Benchmark for SrZn11 (I41/amd)

Volume
- calculated, r²SCAN: 15.9 Å³/atom
- calculated, r2SCAN+rVV10: 15.66 Å³/atom
- lab: 16.61 Å³/atom (298 K, diffraction)

Lattice constant c
- calculated, r²SCAN: 6.815 Å
- lab: 6.899 Å (298 K, diffraction)

Lattice constant a
- calculated, r²SCAN: 10.59 Å
- lab: 10.749 Å (298 K, diffraction)